Crystal  Space group  Case  Theory  Calculated band-gap energy [eV]  measured
K2NiF6  Fm-3m  (110) surface, 11.4 Å film  PBEsol+U  2.02  -
V2Ir3Al  P4/mmm  -  HSEsol+SOC  0.00  -
trigonal Ba2NH  P-3m1  (11-20) slab, 7.7 Å film  HSE06  0.97  -
tetragonal palladium tin telluride Pd5SnTe2  I4/mmm  -  HISS  0.00  -
orthorhombic scandium niobium boride ScNbB3  Cmcm  (001) slab, 10.9 Å film  r2SCAN+D3(BJ)  0.00  -
hexagonal manganese platinum germanide MnPtGe  P-6m2  (11-20) slab, 6.4 Å film  HSE06  0.00  -
Sr2HfPbO6  P21/c  (010) surface, 11.8 Å film  HSE06  3.32  -
monoclinic calcium tin bromide CaSn2Br6  C2/m  -  r2SCAN-L  2.49  -
zirconium zinc carbide Zr2ZnC  -  (001)-oriented slab, about 9 Å thick (on the ordered crystal's own axes), with Li for the outermost Zn  PBEsol  0.00  -
HfTi2VO8  Immm  -  vdW-DF2  0.00  -
PbHfO3  C2/m  (110) surface, 3.7 Å film  rev-vdW-DF2  3.32  bulk PbHfO3 (perovskite, Pbam): band gap 3.4 eV (optical measurement)
trigonal intermetallic Ni3Cu2Al  P-3m1  (0001) slab, 12.3 Å film  r2SCAN+rVV10  0.00  -
hexagonal intermetallic Rh2Sn3  P63/mmc  (11-20) slab, 4.2 Å film  PBEsol  0.00  -
tetragonal ordered In0.4Ga0.6P  I-4m2  (100) slab, 7.9 Å film  HSE06  1.83  In0.4Ga0.6P (alloy, F-43m): band gap 1.85 eV (approximate, 30-35 nm film made by In ion implantation into GaP(111) and annealing)
Pt2NiCu3  I41/amd  (001) surface, 5.5 Å film  r2SCAN+rVV10  0.00  -
Yb5Si3  P63/mcm  (10-11) surface, 9.5 Å film  HSE06  0.00  -
Ru2Co3  C2/m  -  r2SCAN+rVV10  0.00  -
Zr2NbIn  -  (110) film, about 12 Å thick, with Al for the outermost In  r2SCAN  0.00  -
monoclinic strontium bismuth bromide Sr4BiBr5  C2/m  (100) slab, 9.2 Å film  HSE06  2.10  -
Pd2Au2AgCu2  C2/m  -  PBEsol  0.00  -
orthorhombic ordered Mg0.25Zn0.75O  Cmcm  (110) slab, 11.0 Å film  LDA  1.46  Mg0.25Zn0.75O (alloy, P63mc): band gap 3.83 eV (film, optical absorption)
tetragonal intermetallic MnAl3  P42/mnm  (100) slab, 9.3 Å film  HSE06  0.00  bulk MnAl3 (phase not stated): band gap 0 eV (metallic, no gap)
tetragonal intermetallic PtAg8  I4/mmm  (001) slab, 4.0 Å film  PBEsol  0.00  -
orthorhombic intermetallic RuPt5  Amm2  -  PBEsol+DMFT  0.00  -